DFT results

[DFT-HSE06] BaAuIn₂Si (I4mm, No. 107): mean atomic volume = 25.2 Å^3/atom
[DFT-HSE06] MgLaPd₂Ga (I4̄m2, No. 119): theoretical energy band gap = 0.00 eV
[DFT-HSE06] WC-type MoP, +1.5% (112̄0) biaxial strain: theoretical energy band gap = 0.00 eV; vs experimental value: unstrained MoP (P-6m2): band gap = 0 eV (a metal, no gap)
[DFT-PBEsol] RbMgSbBr₆ (P312, No. 149): second-order elastic constant C33 = 11.47 GPa, second-order elastic constant C44 = 5.44 GPa, Poisson's ratio (Voigt–Reuss–Hill average) = 0.328, speed of sound (longitudinal, polycrystalline) = 2.324 km s⁻¹, polycrystalline transverse sound velocity = 1.176 km s⁻¹, ΘD (elastic) = 118.5 K
[PET-OMat-S (machine-learned potential)] La₂Co₅PtAl₄ (Cmmm, No. 65): ΘD (elastic) = 379.1 K
[DFT-PBEsol] Ni₅In (Cmmm, No. 65): speed of sound (longitudinal, polycrystalline) = 5.516 km s⁻¹, polycrystalline transverse sound velocity = 2.794 km s⁻¹, ΘD (elastic) = 410.1 K
[DFT-r2SCAN] Rh₂CuGa (Fm3̄m, No. 225): electronic density of states near the Fermi level (within about 0.2 eV) = 0.925 states/eV per atom, average vF = 3.770 10⁵ m/s
[PET-OMat-S+D3(BJ) (machine-learned potential)] 1T-HfSe2 (P-3m1), +0.5% uniaxial strain along [0001]: Tr(κL)/3 at 300 K = 6.685 W/mK, κ_lat ⊥ c at 300 K = 9.065 W/mK, lattice thermal conductivity in the c direction at 300 K = 1.925 W/mK, direction-averaged lattice contribution to the thermal conductivity at 300 K with every element isotopically pure = 6.761 W/mK
[HISS] Ni6Ge2Si (P-62m), +2% biaxial strain in the (0001) plane: theoretical energy band gap = 0.00 eV
[DFT-PBEsol] ordered In₀.₅Ga₀.₅Sb (P4̄m2, No. 115), +1.8% shear deformation between [110] and [001]: theoretical energy band gap = 0.00 eV; vs experimental value: unstrained In0.5Ga0.5Sb (alloy, F-43m): band gap = 0.34 eV
[DFT-PBEsol] ZrTiPd2Si4 (P4mm): bulk elastic modulus = 142 GPa
[r2SCAN-L] ordered PbS₀.₅Se₀.₅ (I4₁/amd, No. 141), at p = 3 GPa: theoretical minimum direct band gap = 0.514 eV; vs experimental value: PbS0.5Se0.5 (alloy, Fm-3m) at ambient pressure: band gap = 0.33 eV (300 K)
[WC] InGa2Sn (Fm-3m) (remark: doubtful): electronic density of states near the Fermi level (within about 0.2 eV) = 0.381 states/eV per atom
[PET-OMAD-S (machine-learned potential)] VW7 (P4/mmm): bulk elastic modulus = 281 GPa
[DFT-PBEsol] V₂Ni₂PtPd (Pmm2, No. 25), -0.5% (100) biaxial strain: mean atomic volume = 12.5 Å^3/atom
[DFT-r2SCAN] Ga₃AlBSb₅ (Imm2, No. 44): mean atomic volume = 26.7 Å^3/atom